tetragonal Sn$_{5}$Pb$_{3}$O$_{8}$ (P4mm)
functional: LDA+U
remark: doubtful: the gap is so narrow that the bands may be crossed or inverted
computed band-gap energy: 0.04 eV

hexagonal Mg$_{2}$Ni (P6$_{2}$22), -0.5% biaxial strain in the (11-20) plane
functional: GGA-PBEsol
computed band-gap energy: 0.00 eV

cubic K$_{3}$TeF (Pm$\bar{3}$m), -2.4% biaxial strain in the (001) plane
functional: PBE+D3(BJ)
computed band-gap energy: 2.60 eV

tetragonal Ga$_{2}$AlP$_{3}$ (I$\bar{4}$m2), +2% biaxial strain in the (110) plane
functional: HSE06@PBE
computed band-gap energy: 2.01 eV

tetragonal TaVC$_{2}$ (P4/mmm)
functional: WC
computed band-gap energy: 0.00 eV

KNaSbNbO6 (F-43m), +3% biaxial strain in the (110) plane
functional: GW (G0W0@PBE)
computed band-gap energy: 3.17 eV

LaLuO3 (P3m1), +0.5% biaxial strain in the (0001) plane
functional: GGA-PBE
computed band-gap energy: 3.58 eV
measured: LaLuO3 (Pnma): optical gap = 5.6 eV (at an unstated temperature, on a single crystal)

tetragonal ordered Ba$_{0.5}$Ca$_{0.5}$CrO$_{3}$ (P4/mmm)
functional: GGA-PBEsol
remark: not the ground state
computed band-gap energy: 0.00 eV

CuPt-ordered InGaP2 (R3m)
functional: r²SCAN
computed band-gap energy: 1.12 eV
measured: band gap = 1.8 eV (spontaneously ordered sample, approximate value)

SnSi5Ge6 (C2), +2% biaxial strain in the (010) plane
functional: HSE06@PBE
computed band-gap energy: 0.64 eV

tetragonal HfO$_{2}$ (P4$_{2}$/nmc), -3% biaxial strain in the (110) plane
functional: HSE06@PBE
computed band-gap energy: 6.28 eV
measured: unstrained HfO2 (amorphous): band gap = 5.7 eV (electron energy loss spectroscopy)

orthorhombic Ta$_{2}$NbWMo$_{2}$ (Cmm2), -1% biaxial strain in the (100) plane
functional: GGA-PBEsol
computed band-gap energy: 0.00 eV

orthorhombic ordered In$_{0.75}$Al$_{0.25}$P$_{0.75}$As$_{0.25}$ (Aem2)
functional: DFT-LDA
computed band-gap energy: 0.75 eV

shandite-type Pd$_{3}$Pb$_{2}$S$_{2}$
functional: r²SCAN
computed band-gap energy: 0.00 eV

ScInN2 (P4/mmm)
functional: r²SCAN
computed band-gap energy: 0.84 eV

Y4Pd4AlBi (P4/m), +3% uniaxial strain along [100], other dimensions held
functional: AM05
computed band-gap energy: 0.00 eV